Computed values

Task: estimate the vdW-DF3-opt1 result for 1T-TiS2 [P-3m1] (+1% uniaxial strain along [11-20]).
Answer: density of states within about 0.2 eV of the Fermi level 0.185 states/eV per atom, mean Fermi velocity 2.982 10⁵ m/s, energy relative to the unstrained cell 0.735 meV/atom and uniaxial stress, positive in tension 1.311 GPa

Task: estimate the DFT (r2SCAN) result for Ti4AuZn [#123].
Answer: volume 16.5 Å³/atom

Task: estimate the rVV10 result for HfSnPtSe3S3 [#1].
Answer: hole mass (harmonic mean over directions) 0.424 m_e, shear modulus (Hill average) 13.57 GPa, Young's modulus (Hill average) 35.91 GPa, highest zone-centre vibration of the computed cell 311.3 cm⁻¹ and Poisson's ratio (Hill average) 0.323

Task: estimate the DFT (LDA) result for C3Ge2Si [#156].
Answer: volume 11.0 Å³/atom

Q: What does hybrid DFT (HSE06) give for Cs4Na4PoTe3 [I4mm]?
A: The volume is 41.4 Å³/atom.

Q: What does PET-OMAD-S+D3(BJ) (machine-learned potential) give for InAlN2 [#166] (ε_biax = +2.4% in the (0001) plane)?
A: The volume is 10.6 Å³/atom.

Q: What does MS-B86bl give for TiPd3Si8 [#221]?
A: The formation energy is -0.09 eV/atom.

Q: What does DFT-PBEsol give for MgAl2Se4 [Fd-3m]?
A: The static dielectric constant is 11.7.

Task: estimate the SCAN+rVV10 result for Zr4LiCu [Cmmm].
Answer: density of states within about 0.2 eV of the Fermi level 0.582 states/eV per atom

Q: What does PET-OMAD-S (machine-learned potential) give for Sr2MgCd3In2Sn2 [#5]?
A: The transverse speed of sound in a polycrystal is 1.835 km/s and the elastic Debye temperature is 203.7 K.

Q: What does PET-OMAD-S+D3(BJ) (machine-learned potential) give for InGeTe3 [#148]?
A: The bulk modulus is 39 GPa.

Task: estimate the DFT (LDA) result for SrCdIn2Sn [#107].
Answer: volume 27.0 Å³/atom

Task: estimate the HISS result for MgZnS2 [#122] (+3% [110] uniaxial strain) (remark: without LO-TO splitting).
Answer: highest zone-center phonon frequency 350 cm-1

Task: estimate the DFT-PBEsol result for SrAg2Se2 [#164].
Answer: elastic constant C13 39.42 GPa, elastic constant C33 85.89 GPa, elastic constant C44 10.60 GPa, Poisson's ratio (Hill average) 0.362, longitudinal speed of sound in a polycrystal 3.523 km/s and transverse speed of sound in a polycrystal 1.640 km/s

Task: estimate the PET-OMat-S (machine-learned potential) result for WMoTiC3 [#174].
Answer: volume 10.5 Å³/atom

Q: What does DFT-PBEsol give for ZnSbS [#31] (in the CoSbS lattice)?
A: The density of states within about 0.2 eV of the Fermi level is 0.331 states/eV per atom, the Drude plasma energy (mean over directions) is 5.275 eV and the resistivity times mean free path, ρλ (mean over directions) is 13.64 10⁻¹⁶ Ω m².

Q: What does r²SCAN+rVV10 give for Sc3HfZr2Ni6 [#12]?
A: The density of states within about 0.4 eV of the Fermi level is 0.777 states/eV per atom.

Task: estimate the PET-OMAD-S (machine-learned potential) result for CaGe2Si2 [#194].
Answer: elastic constant C44 49.54 GPa, Poisson's ratio (Hill average) 0.284, longitudinal speed of sound in a polycrystal 5.087 km/s, transverse speed of sound in a polycrystal 2.793 km/s and elastic Debye temperature 341.3 K

Q: What does DFT-PBEsol give for Al3GaO4 [#1] (-2.4% [001] uniaxial strain)?
A: The energy relative to the unstrained cell is 3.501 meV/atom and the uniaxial stress, positive in tension is -3.113 GPa.

Task: estimate the RPA@r²SCAN result for CaCo2SiSb [I4mm].
Answer: formation energy -0.40 eV/atom

Task: estimate the hybrid DFT (HSE06) result for wurtzite MnTe (remark: not the ground state; without LO-TO splitting).
Answer: highest zone-center phonon frequency 183 cm-1
When MnTe (F-43m) is measured, the highest zone-centre phonon is 190 cm⁻¹ (film, 17 K, Raman scattering).

Q: What does DFT-PBEsol give for Sr4BaS5 [#139]?
A: The volume is 27.7 Å³/atom.

Q: What does DFT-PBEsol give for LuNbS2O2 [#5]?
A: The formation energy is -2.12 eV/atom.

Q: What does rev-vdW-DF2 give for PbAg2SiS3Se [P1]?
A: The mean electron effective mass is 0.50 m_e.